Simulation summary

HSE06 run on Li2MgZnAs2 in P-4m2 finished: calculated band gap = 1.81 eV
DD-RSH-CAM run on lanthanum scandate in R-3, lattice fixed to that of LaYO3 finished: calculated band gap = 6.43 eV [experimental value: unstrained LaScO3 (Pnma): band gap 6.0 eV (onset of optical conductivity)]
HSE06 run on TiRuIrPt in Pmmm finished: calculated band gap = 0.00 eV
HSE06 run on Hf4CN3 in Cmmm, lattice fixed to that of Ti4CN3 finished: calculated band gap = 0.00 eV
GW (G0W0@HSE06) run on ScGa2Al2N5 in R3m, +1% biaxial strain in the (0001) plane finished: calculated band gap = 4.09 eV
r²SCAN run on CaSiN2 in I-42d finished: calculated band gap = 4.50 eV [experimental value: CaSiN2 (orthorhombic, Pbca): optical gap 4.16 eV (powder, diffuse reflection spectrum)]
HISS run on AlPtS2 in R-3m finished: calculated band gap = 0.00 eV
r²SCAN run on YHOSe in P2_1/m finished: calculated band gap = 2.54 eV
MS-B86bl run on Zr2TiSe6 in C2/m finished: calculated band gap = 0.19 eV
HSE06 run on barium germanate in R-3 finished: calculated band gap = 5.09 eV
mBEEF run on CaNi4O8 in R-3m (remark: doubtful: the gap is so narrow that the bands may be crossed or inverted) finished: calculated band gap = 0.09 eV
r²SCAN run on Ti4MoWC4 in Pm, (001) biaxial strain, ε = +1.5% finished: calculated band gap = 0.00 eV
HSE06 run on Sr2As2O2S3 in C2/m finished: calculated band gap = 1.82 eV
HSE03 run on HfZrS3Te in P3m1 finished: calculated band gap = 0.00 eV
HSE06 run on CsY2TlSe4 in P-6m2, uniaxial [0001] strain of +1%, laterally clamped finished: calculated band gap = 2.39 eV
HSE06 run on Rb2HfBrI5 in I4mm finished: calculated band gap = 3.02 eV